Simulation summary

- CuGe3Te4 [Cmmm], at 6 GPa: DFT (PBE) average volume per atom 23 Å³ per atom
- L12 scandium trialuminide: DFT (PBE) average volume per atom 17 Å³ per atom
- MgZn3O4 [P3m1], -2% biaxial strain in the (0001) plane: rigid-ion Morse (force field) average volume per atom 12 Å³ per atom
- ordered Ge0.25Si0.75 [P-4m2, tetragonal]: GFN1-xTB (tight binding) average volume per atom 23 Å³ per atom
- TiVWGe6 [P2, monoclinic], ε_[010] = +2.4%, uniaxial: DFT (PBE) average volume per atom 16 Å³ per atom
- Rb2AgMnF6 [Fm-3m, cubic]: MACE-MPA-0 (machine-learned potential) average volume per atom 17 Å³ per atom
- MgZn2Se3 [Imm2]: MACE-MPA-0 (machine-learned potential) average volume per atom 25 Å³ per atom
- Au (gold), (001) plane strained biaxially by -1.5%: PET-OMat-S (machine-learned potential) average volume per atom 18 Å³ per atom [measured: unstrained Au (Fm-3m): volume 16.88 Å³/atom (293 K, diffraction)]
- tsumoite (bismuth monotelluride): PBE+D3(BJ) average volume per atom 33 Å³ per atom [measured: volume 33.94 Å³/atom (diffraction)]
- Li2PdIn [F-43m, cubic], ε_[111] = +2.25%, uniaxial: PET-MAD-S 1.6 (machine-learned potential) average volume per atom 16 Å³ per atom
- SrZrO3 [Pnma]: SevenNet-l3i5+D3(BJ) (machine-learned potential) average volume per atom 14 Å³ per atom [measured: volume 13.79 Å³/atom (diffraction)]
- ReMoO6 [Cmmm, orthorhombic]: PET-OMat-S (machine-learned potential) average volume per atom 15 Å³ per atom
- Ta2Nb3N5 [C2/m], at 2 GPa: r2SCAN meta-GGA average volume per atom 11 Å³ per atom
- ordered Cd0.5Zn0.5O [P3m1, trigonal], (0001) plane strained biaxially by -0.75%: DFT-LDA average volume per atom 13 Å³ per atom
- RbCrPbO4 [Pnma]: PBE+U average volume per atom 18 Å³ per atom
- CdSnHg2Te4 [Pmmm, orthorhombic]: DFT (PBEsol) average volume per atom 28 Å³ per atom
- ordered In0.5Ga0.5Sb [P3m1, trigonal]: PET-OMat-S (machine-learned potential) average volume per atom 33 Å³ per atom
- ordered W0.75Mo0.25Se2 [Imm2, orthorhombic], (010) plane strained biaxially by +1%: PBE+D3(BJ) average volume per atom 20 Å³ per atom
- Li2TiO3 (lithium metatitanate) [C2/c, monoclinic]: CHGNet 0.3.0 (machine-learned potential) average volume per atom 9 Å³ per atom
- rhombohedral Bi2Se3 [R-3m], at 1.5 GPa: PBE+D3 average volume per atom 28 Å³ per atom [measured: Bi2Se3 (R-3m) at ambient pressure: volume 28.38 Å³/atom (diffraction)]
- Ba2TiRuO6 [P4/mmm, tetragonal]: DFT (PBEsol) average volume per atom 13 Å³ per atom
- TaWMoP3 [Amm2, orthorhombic]: PET-MAD-S 1.6 (machine-learned potential) average volume per atom 15 Å³ per atom
- CdI2-type tin diselenide: DFT-LDA average volume per atom 25 Å³ per atom [measured: volume 25.64 Å³/atom (diffraction)]
- C15 MgZn2 [Fd-3m, cubic]: PET-OMAD-S (machine-learned potential) average volume per atom 16 Å³ per atom [measured: MgZn2 (P63/mmc): volume 16.23 Å³/atom (diffraction)]
- Mg2TiGeO6 [R3], -0.8% biaxial strain in the (0001) plane: DFT (PBE) average volume per atom 10 Å³ per atom
- zinc-blende CdSe [F-43m], -0.5% uniaxial strain along [110]: DFT-LDA average volume per atom 27 Å³ per atom [measured: unstrained CdSe (P63mc): volume 28.05 Å³/atom (diffraction)]
- Hf4Al2CN [P-3m1]: PET-OMat-S (machine-learned potential) average volume per atom 16 Å³ per atom
- PbSnZr2O6 [P4/mmm, tetragonal]: SevenNet-l3i5 (machine-learned potential) average volume per atom 15 Å³ per atom
- D022 TaGa3: DFT (PBE) average volume per atom 16 Å³ per atom [measured: volume 16.05 Å³/atom (diffraction)]
- Ti3Sn [Pm-3m, cubic]: DFT (PBE) average volume per atom 18 Å³ per atom
- W4Cr2CN [P-3m1, trigonal]: PET-OMat-S (machine-learned potential) average volume per atom 13 Å³ per atom
- Al2Se3 (aluminum selenide) [R-3c, rhombohedral]: DFT (PBEsol) average volume per atom 20 Å³ per atom [measured: Al2Se3 (Cc): volume 24.63 Å³/atom (diffraction)]